DFT results

At the DFT (LDA) level, iron (Fm3̄m, No. 225) (remark: doubtful) shows a mean atomic volume of 9.6 Å3/atom. Measurements on Fe (Im-3m) find a volume of 11.73 Å³/atom (diffraction). At the DFT (PBE) level, C1 N4 Ti3 V2 (R3m, No. 160) (pressurized to 9 GPa) shows a N(E) within ~0.2 eV of E_F of 0.470 states/eV per atom. At the DFT (LDA) level, Al4Te2SeS (P31m) (remark: doubtful: it includes the strain energy of another functional's geometry) shows a total-energy difference E − E(ordered P3m1) of -3.546 meV per atom. At the PET-OMAD-S (machine-learned potential) level, Cu3Ti-type Cu₃Sn (-1% strain applied along the [001] axis) shows a mean atomic volume of 13.7 Å3/atom. In experiments on unstrained Cu3Sn (Pmmn), the volume is 14.05 Å³/atom (diffraction). According to MACE-MPA-0 (machine-learned potential), Ga2AlP2As (P3m1) (+2% uniaxial strain along [1-100]) has a mean atomic volume of 21.9 Å3/atom. According to DFT (PBEsol), Ir1 O5 W1 (Amm2, No. 38) has a formation energy from the elements of -1.44 eV atom⁻¹. According to AM05, Ba3 O9 Sr1 Ta2 (P3̄m1, No. 164) (+1.6% (112̄0) biaxial strain) has a calculated lowest direct band-gap energy E_dir of 3.464 eV. According to DFT (PBEsol), Pd1 Ru3 Si4 (Amm2, No. 38) (keeping the PdNi₃Si₄ lattice) has a calculated band gap of 0.00 eV. At the DFT (r2SCAN) level, Cr5 N6 Ta1 (P6̄m2, No. 187) (+3% (0001) biaxial strain) shows a N(E) within ~0.4 eV of E_F of 0.763 states/eV per atom. According to EAM (force field), B2 AlNi (+4.5% (111) biaxial strain) has a frequency of the lowest Γ-point optical mode (negative values denote imaginary frequencies) of 264.6 cm^-1. According to DFT (r2SCAN), Al2AsSb (R3m) (-2% uniaxial strain along [11-20]) has an average strain perpendicular to the loading direction of 0.471 %. At the PBE+U level, Li2 Mn3 O8 Ta1 (C2/m, No. 12) shows a net magnetization of 0.29 Bohr magnetons per atom. According to MACE-MPA-0+D3(BJ) (machine-learned potential), C2 In1 Nb1 (P6₃mc, No. 186) has a second-order elastic constant C44 of 25.99 GPa, a Poisson's ratio (Hill) of 0.354, a polycrystalline longitudinal elastic wave velocity v_l of 5.128 km s⁻¹, a transverse acoustic velocity v_T in polycrystalline form of 2.437 km s⁻¹ and an elastic-constant Debye temperature T_D of 328.0 K. At the DFT (PBEsol) level, Au3 Cu1 Sn4 (P2/m, No. 10) shows a calculated band gap of 0.00 eV. According to PET-OMAD-S (machine-learned potential), B1 In1 N2 (R3, No. 146) has a formation energy from the elements of -0.19 eV atom⁻¹. At the PET-OMat-S+D3(BJ) (machine-learned potential) level, ordered GaSe₀.₅S₀.₅ (P6̄m2, No. 187) shows a mean atomic volume of 23.0 Å3/atom. According to PBE+U, Eu1 K2 Sb5 (Cmc2₁, No. 36) has a mean atomic volume of 36.4 Å3/atom. According to DFT (PBEsol), Al1 In1 N4 Y2 (P3m1, No. 156) (+1% (0001) biaxial strain) has a cell parameter a of 3.633 angstrom, a cell length c of 10.83 angstrom, a crystallographic density D_x of 5.041 g/cm³, a mean distance to the closest neighbouring atom of 2.089 angstrom, a minimum distance from In to its nearest neighbors of 2.172 angstrom and a longest center-to-vertex distance in the In coordination polyhedron of 2.183 angstrom. According to rev-vdW-DF2, Br2 Cl2 Ga1 In1 (C2/m, No. 12) has a cell parameter a of 11.60 angstrom, a b-axis lattice constant of 3.702 angstrom, a cell length c of 8.172 angstrom, a crystallographic density D_x of 4.245 g/cm³, a mean distance to the closest neighbouring atom of 2.594 angstrom and an interaxial angle β in the conventional cell of 112.2 °. According to SevenNet-l3i5 (machine-learned potential), Hf1 O9 Pb3 Ti2 (P4mm, No. 99) (remark: doubtful: it relaxed to a cell whose proportions differ from the given one's by over 8%) has a second-order elastic constant C44 of 21.04 GPa. According to PET-MAD-S 1.6 (machine-learned potential), Cu6 Mo1 Nb1 (P6̄m2, No. 187) has a second-order elastic constant C11 of 181.6 GPa, a second-order elastic constant C12 of 211.5 GPa, a second-order elastic constant C13 of 119.9 GPa, a second-order elastic constant C33 of 308.4 GPa and a second-order elastic constant C44 of 65.67 GPa. At the DFT (PBE) level, NaBiPb2O6 (P4mm) shows a mean atomic volume of 16.8 Å3/atom. At the DFT (PBE) level, CdSnO3 (R-3) (on the lattice of MnSnO3) shows a calculated band gap of 1.14 eV. When unstrained CdSnO3 (ilmenite, R-3) is measured, the band gap is 3.07 eV. At the DFT (r2SCAN) level, V3Pb (P63/mmc) (+1% biaxial strain in the (0001) plane) shows a cell parameter a of 5.787 angstrom, a cell length c of 4.497 angstrom, a crystallographic density D_x of 9.167 g/cm³, a mean distance to the closest neighbouring atom of 2.608 angstrom, a minimum distance from V to its nearest neighbors of 2.509 angstrom and a longest center-to-vertex distance in the V coordination polyhedron of 3.278 angstrom. According to HSE06@PBE, an isolated sheet of ordered MoS₁.₅Te₀.₅ has a calculated lowest direct band-gap energy E_dir of 2.032 eV. At the DFT (PBEsol) level, As2 Ga2 In3 P3 (R3m, No. 160) (pressurized to 4 GPa) shows a mean atomic volume of 23.1 Å3/atom. According to PBE+D3(BJ), Ag1 As1 Bi1 I1 (R3m, No. 160) (remark: without LO-TO splitting) has a top zone-centre optical mode of 176 cm^-1. According to rSCAN, Ge1 Hf4 O16 Si1 Ti2 (P4̄m2, No. 115) (remark: doubtful: it includes the strain energy of another functional's geometry) has a formation energy from the elements of -3.28 eV atom⁻¹. According to optB86b-vdW, C2 Nb2 Ta1 W1 (P3m1, No. 156) (P3m1 ordering, 30% unlike pairs) has a N(E) within ~0.4 eV of E_F of 0.395 states/eV per atom. At the DFT (LDA) level, Hg2 Se4 Sn1 (I4̄, No. 82) shows a cell parameter a of 5.728 angstrom, a cell length c of 11.40 angstrom, a crystallographic density D_x of 7.417 g/cm³, a mean distance to the closest neighbouring atom of 2.583 angstrom, a minimum distance from Se to its nearest neighbors of 2.554 angstrom and a longest center-to-vertex distance in the Se coordination polyhedron of 2.654 angstrom. Experiment gives Hg2 Se4 Sn1 (I-4) a = 5.78 Å (thiogallate (defect chalcopyrite)) and a density of 7.03 g/cm³ (thiogallate (defect chalcopyrite), directly measured density). According to SCAN, willemite-II silicon nitride (I4̄3d, No. 220) (-1.5% (111) biaxial strain) has an E_strain of 9.426 meV per atom and a half-trace of the in-plane stress tensor (compression negative) of -10.28 GPa. At the DFT (PBEsol) level, CsCl-type GdCd (keeping the TmCd lattice) shows a net magnetization of 3.79 Bohr magnetons per atom.